Compound & Symmetry & System & expt. & Functional & Remark & Result \\
\hline
NbBi & I4$_1$md & - & - & DFT (PBE) & - & a 3.854 Å; lattice parameter c 12.53 Å; density 10.77 g/cm^3; mean nearest-neighbor separation 2.890 Å; shortest bond length from Nb to its first coordination sphere 2.890 Å; largest Nb–ligand distance in the first coordination shell 2.896 Å \\
InAlO$_3$ & Imma & -2% equibiaxial strain in (010) & - & DFT (PBE) & - & a 5.202 Å; b lattice parameter 7.734 Å; lattice parameter c 5.007 Å; density 6.257 g/cm^3; mean nearest-neighbor separation 1.940 Å; shortest bond length from O to its first coordination sphere 1.875 Å \\
CrMnPGe & Cm & uniaxial strain ε = -2% along [100] & - & DFT (PBEsol) & doubtful & a 4.963 Å; b lattice parameter 2.938 Å; lattice parameter c 6.750 Å; density 7.105 g/cm^3; mean nearest-neighbor separation 2.315 Å; shortest bond length from Mn to its first coordination sphere 2.254 Å \\
InAlN$_2$ & P3m1 & -1% equibiaxial strain in (0001) & - & DFT (PBEsol) & - & a 3.274 Å; lattice parameter c 5.480 Å; density 5.543 g/cm^3; mean nearest-neighbor separation 1.946 Å; shortest bond length from Al to its first coordination sphere 1.863 Å; largest Al–ligand distance in the first coordination shell 1.971 Å \\
WMo$_3$O$_{12}$ & Pm & uniaxial strain ε = +0.75% along [100] & - & rVV10 & - & a 3.936 Å; b lattice parameter 3.726 Å; lattice parameter c 14.11 Å; density 5.327 g/cm^3; mean nearest-neighbor separation 1.783 Å; shortest bond length from Mo to its first coordination sphere 1.689 Å \\
TaCr$_5$N$_6$ & P-6m2 & 6 GPa & - & DFT (PBE) & - & a 2.728 Å; lattice parameter c 15.78 Å; density 8.569 g/cm^3; mean nearest-neighbor separation 2.038 Å; shortest bond length from Cr to its first coordination sphere 2.024 Å; largest Cr–ligand distance in the first coordination shell 2.034 Å \\
IrPdNi2Si4 & Pm & -2% biaxial strain in the (010) plane & - & DFT (PBEsol) & - & a 5.152 Å; b lattice parameter 3.493 Å; lattice parameter c 5.779 Å; density 8.435 g/cm^3; mean nearest-neighbor separation 2.320 Å; shortest bond length from Ni to its first coordination sphere 2.265 Å \\
KLaPt$_2$Sb$_2$ & Pmm2 & -1% equibiaxial strain in (001) & - & DFT (PBE) & - & a 4.450 Å; b lattice parameter 4.545 Å; lattice parameter c 7.946 Å; density 8.387 g/cm^3; mean nearest-neighbor separation 2.883 Å; shortest bond length from K to its first coordination sphere 3.450 Å \\
Zn$_8$S$_7$Te & P3m1 & uniaxial strain ε = -1.2% along [11-20] & - & DFT (PBEsol) & - & a 3.853 Å; lattice parameter c 25.28 Å; density 4.510 g/cm^3; mean nearest-neighbor separation 2.333 Å; shortest bond length from Zn to its first coordination sphere 2.288 Å; largest Zn–ligand distance in the first coordination shell 2.612 Å \\
V$_4$Co$_2$O$_9$F$_3$ & C2 & - & - & PBE+U & - & a 8.747 Å; b lattice parameter 6.980 Å; lattice parameter c 6.941 Å; angle β between the conventional lattice vectors a and c 109.9 degrees \\
HfTi$_2$N$_3$ & Immm & - & - & DFT (PBE) & - & a 3.088 Å; b lattice parameter 4.359 Å; lattice parameter c 9.259 Å; density 8.427 g/cm^3; mean nearest-neighbor separation 2.148 Å; shortest bond length from Ti to its first coordination sphere 2.132 Å \\
La$_2$MoN$_2$O$_2$ & P-6m2 & 2.5 GPa & - & DFT (PBE) & - & a 3.504 Å; lattice parameter c 9.950 Å; density 6.809 g/cm^3; mean nearest-neighbor separation 2.225 Å; shortest bond length from O to its first coordination sphere 2.086 Å; largest O–ligand distance in the first coordination shell 2.086 Å \\
Al$_2$GaInO$_6$ & R3 & under uniaxial strain of -2.4% in the [0001] direction & - & DFT (PBEsol) & - & a 5.046 Å; lattice parameter c 13.02 Å; density 5.804 g/cm^3; mean nearest-neighbor separation 1.906 Å; shortest bond length from In to its first coordination sphere 2.067 Å; largest In–ligand distance in the first coordination shell 2.294 Å \\
NbMo & Cmmm & +3% equibiaxial strain in (100) & - & r2SCAN meta-GGA & - & a 3.154 Å; b lattice parameter 4.733 Å; lattice parameter c 4.640 Å; density 9.056 g/cm^3; mean nearest-neighbor separation 2.805 Å; shortest bond length from Mo to its first coordination sphere 2.805 Å \\
Cr3Se4 & - & sheet & - & DFT (PBEsol) & - & a 3.590 Å; mean nearest-neighbor separation 2.500 Å; thickness between the outermost atoms 9.028 Å; shortest bond length from Se to its first coordination sphere 2.436 Å; largest Se–ligand distance in the first coordination shell 2.674 Å \\
GeSi$_3$O$_8$ & Pmmm & uniaxial strain ε = -1% along [001] & - & DFT (PBEsol) & - & a 2.742 Å; b lattice parameter 5.998 Å; lattice parameter c 5.972 Å; density 4.816 g/cm^3; mean nearest-neighbor separation 1.786 Å; shortest bond length from Ge to its first coordination sphere 1.841 Å \\
demicheleite-(Cl) (bismuth sulfide chloride) & - & 1.5 GPa & BiSCl (Pnma): a = 7.75, b = 3.994, c = 9.976 Å (powder X-ray diffraction, on the paper's own axes); BiSCl (Pnma) at ambient pressure: density 6.04 g/cm³ (298 K, X-ray) & r2SCAN+D3(BJ) & - & a 7.702 Å; b lattice parameter 3.962 Å; lattice parameter c 9.631 Å; density 6.248 g/cm^3; mean nearest-neighbor separation 2.716 Å; shortest bond length from S to its first coordination sphere 2.618 Å \\
hexagonal close-packed tin & - & 4.5 GPa & Sn (A5, I41/amd) at ambient pressure: density 7.3 g/cm³ (298 K) & DFT (PBE) & - & a 3.328 Å; lattice parameter c 5.337 Å; density 7.703 g/cm^3; mean nearest-neighbor separation 3.288 Å; shortest bond length from Sn to its first coordination sphere 3.288 Å; largest Sn–ligand distance in the first coordination shell 3.328 Å \\
CdGeSe$_2$ & - & two-dimensional crystal & - & DFT (PBEsol) & - & a 4.098 Å; mean nearest-neighbor separation 2.579 Å; thickness between the outermost atoms 4.756 Å \\
RuOCl$_2$ & - & two-dimensional crystal & - & DFT (PBE) & - & a 3.567 Å; b lattice parameter 3.673 Å; mean nearest-neighbor separation 2.121 Å; thickness between the outermost atoms 3.228 Å; shortest bond length from Cl to its first coordination sphere 2.406 Å; largest Cl–ligand distance in the first coordination shell 2.406 Å \\
Sc$_2$Ga$_2$AlN$_5$ & I-4m2 & - & - & DFT (PBEsol) & - & a 3.260 Å; lattice parameter c 23.12 Å; density 4.410 g/cm^3; mean nearest-neighbor separation 1.976 Å \\
Ga$_3$NPAs & Cm & +1% equibiaxial strain in (001) & - & DFT (PBEsol) & - & a 12.35 Å; b lattice parameter 3.711 Å; lattice parameter c 10.23 Å; density 5.147 g/cm^3; mean nearest-neighbor separation 2.120 Å; shortest bond length from P to its first coordination sphere 2.333 Å \\
Rb$_3$Co$_2$NiF$_9$ & R-3m & - & - & PBE+U & - & a 6.065 Å; lattice parameter c 22.55 Å \\
MgMn2F10 & C2 & - & - & PBE+U & - & a 8.465 Å; b lattice parameter 6.192 Å; lattice parameter c 7.379 Å; angle β between the conventional lattice vectors a and c 116.0 degrees \\